DFT results

NaLi2Sb (Fm-3m) / HSE06 hybrid DFT / theoretical direct gap Eg^dir 2.41 eV
trigonal RbLiZnSe₂ (No. 156) / HSE06 hybrid DFT / theoretical direct gap Eg^dir 2.12 eV
monoclinic indium telluride chloride (InTeCl) (No. 14) / r²SCAN+rVV10 / theoretical direct gap Eg^dir 2.12 eV
cubic Rb₃Al₄SbBr₁₂ (No. 197) / HSE06 hybrid DFT / theoretical direct gap Eg^dir 4.66 eV
tetragonal Cd₅Te₄I₂ (No. 115) / HSE06 hybrid DFT / theoretical direct gap Eg^dir 1.86 eV
B-Ta2O5 (C2/c) / HSE06 hybrid DFT / theoretical direct gap Eg^dir 4.93 eV / theoretical Eg (with SOC) 4.71 eV / ρ 8.73 g/cm^3 / E_hull (compound itself excluded from the hull) 9 meV atom⁻¹; vs observed: Ta2O5 (Amm2): band gap 4.0 eV (powder, diffuse reflectance); Ta2O5 (orthorhombic): density 8.27 g/cm³; Ta2O5 (phase not stated): band gap 4.2 eV (300 K)
trigonal KLiSiF₆ (No. 149) / HSE06 hybrid DFT / theoretical direct gap Eg^dir 9.92 eV
monoclinic CuHgAlBr₆ (No. 5) / HSE06 hybrid DFT / theoretical direct gap Eg^dir 2.61 eV
monoclinic Na₅NpO₆ (No. 12) / r2SCAN meta-GGA / theoretical direct gap Eg^dir 1.47 eV
tetragonal NaLiBe₂F₆ (No. 96) / HSE06 hybrid DFT / theoretical direct gap Eg^dir 9.61 eV
Cu(AsF6)F (Imma) / HSE06 hybrid DFT / theoretical direct gap Eg^dir 5.00 eV
orthorhombic AlZrF₇ (No. 67) / HSE06 hybrid DFT / theoretical direct gap Eg^dir 7.95 eV
In3AlO6 (R3) / HSE06 hybrid DFT / theoretical direct gap Eg^dir 3.49 eV
rhombohedral KGeAs (No. 160) / HSE06 hybrid DFT / theoretical direct gap Eg^dir 1.08 eV
rhombohedral Pb₄HgTe₅ (No. 166) / r²SCAN+rVV10 / theoretical direct gap Eg^dir 0.80 eV
triclinic Sb₂O₂ICl (No. 2) / HSE06 hybrid DFT / theoretical direct gap Eg^dir 2.96 eV
Na2RuONCl5 (Pmn21) / r²SCANh / theoretical direct gap Eg^dir 3.22 eV / ρ 2.62 g/cm^3
monoclinic NiPtP₄ (No. 14) / HSE06 hybrid DFT / theoretical direct gap Eg^dir 0.89 eV
orthorhombic tellurium(IV) oxide (TeO₂) (No. 33) / r²SCAN+rVV10 / theoretical direct gap Eg^dir 3.84 eV; vs observed: TeO2 (alpha-TeO2 (paratellurite), P41212): smallest direct gap 3.79 eV (powder, diffuse reflectance spectroscopy)
orthorhombic YTeBr (No. 59) / HSE06 hybrid DFT / theoretical direct gap Eg^dir 2.17 eV
2H-LiNbS₂ (No. 194) / HSE06 hybrid DFT / theoretical direct gap Eg^dir 2.02 eV
monoclinic Mg₂TeO₄F₂ (No. 12) / HSE06 hybrid DFT / theoretical direct gap Eg^dir 3.67 eV
orthorhombic CsPbSb (No. 44) / HSE06 hybrid DFT / theoretical direct gap Eg^dir 0.90 eV
cubic BaGa₃SCl₃ (No. 221) / HSE06 hybrid DFT / theoretical direct gap Eg^dir 1.15 eV
orthorhombic SbAsO₃ (No. 29) / r²SCAN+rVV10 / theoretical direct gap Eg^dir 3.01 eV / theoretical Eg (with SOC) 2.99 eV
monoclinic CsB(OH)₄·2H₂O (No. 5) / HSE06 hybrid DFT / theoretical direct gap Eg^dir 6.97 eV
monoclinic Re₃BeAlSi₄ (No. 8) / HSE06 hybrid DFT / theoretical direct gap Eg^dir 0.83 eV / ρ 10.35 g/cm^3
In5Te6Cl3 (Pm) / HSE06 hybrid DFT / theoretical direct gap Eg^dir 1.41 eV
hexagonal RbMgBr₃ (No. 194) / HSE06 hybrid DFT / theoretical direct gap Eg^dir 5.23 eV
monoclinic Ga₂Si₂O₇ (No. 12) / HSE06 hybrid DFT / theoretical direct gap Eg^dir 5.74 eV / ρ 4.47 g/cm^3 / E_hull (compound itself excluded from the hull) 75 meV atom⁻¹
monoclinic CaPbBr₄ (No. 14) / HSE06 hybrid DFT / theoretical direct gap Eg^dir 3.79 eV
hexagonal NaBaP (No. 189) / HSE06 hybrid DFT / theoretical direct gap Eg^dir 1.56 eV